First-principles data

crystal  space group  case  method  remark  result  experiment
Al2B2InN5  Imm2  -  DFT (r2SCAN)  -  energy of formation -0.8 eV/atom  -
BaMnWO6  P312  -  DFT-PBEsol  -  volume 14 Å³/atom  -
Al9NbTa2  Fmmm  -  optB88-vdW  -  volume 16 Å³/atom  -
B5N4P  I-4  uniaxially strained by +1.6% along [001]  DFT-PBEsol  without LO-TO splitting  top optical phonon 1041 cm-1  -
CoGePt  F-43m  -  PET-OMat-S (machine-learned potential)  -  shear modulus (Hill average) 45.24 GPa; Young's modulus (Hill average) 124.5 GPa; elastic constant C11 252.6 GPa; elastic constant C12 124.2 GPa; elastic constant C44 35.69 GPa; Poisson's ratio (Hill average) 0.376  -
BiGeTe3  R-3  uniaxially strained by +1.5% along [1-100]  rVV10  without LO-TO splitting  top optical phonon 264 cm-1  -
D019 Co3W  P63/mmc  uniaxially strained by -2% along [0001]  hybrid DFT (HSE06)  doubtful  volume 11 Å³/atom  unstrained Co3W (P63/mmc): volume 11.69 Å³/atom (diffraction)
Au2LaP2Sr  P-3m1  -  vdW-DF-cx  -  volume 23 Å³/atom  -
HfHg2Zr3  P4mm  same cell size and shape as HfZr3Pt2  HISS  -  calculated band gap 0.0 eV  -
CoPt  Pmma  -  PBEsol+SOC  not the ground state  net moment 0.0 μB/atom  CoPt (tetragonal, P4/mmm): saturation moment per atom 1.18 μB
Cd5S3Se3Zn  R3  -  hybrid DFT (HSE06)  -  calculated smallest direct gap 1.721 eV  -
NiSe2  P-3m1  -  DFT (LDA)  without LO-TO splitting  top optical phonon 275 cm-1  -